| Crystal | Space group | Theory | Calculated smallest direct gap [eV] | observed |
|---|---|---|---|---|
| MgTe (magnesium telluride) | P6422 | HSE06@PBE | 2.598 | MgTe (F-43m): band gap = 3.6 eV |